r²SCAN+D3 run on dipotassium magnesium dicarbonate (K₂Mg(CO₃)₂) (R3̄m, No. 166) finished: lattice parameter along the a axis = 5.140 Å, lattice constant c = 16.976 Å; vs measured: a = 5.155, c = 17.31 Å (298 K, synchrotron powder XRD)
r²SCAN+rVV10 run on YAg (Pm-3m) finished: lattice parameter along the a axis = 3.607 Å; vs measured: a = 3.619 Å (300 K)
vdW-DF-cx run on Sr₂SnS₃F₂ (Pnma, No. 62) finished: lattice parameter along the a axis = 5.905 Å, b-axis lattice constant = 18.868 Å, lattice constant c = 5.891 Å; vs measured: a = 5.936, b = 18.842, c = 5.949 Å (diffraction, on the paper's own axes)
BEEF-vdW run on BaFeSi₄O₁₀ (P4/ncc, No. 130) finished: lattice parameter along the a axis = 7.603 Å, lattice constant c = 16.488 Å; vs measured: a = 7.516, c = 16.077 Å (diffraction)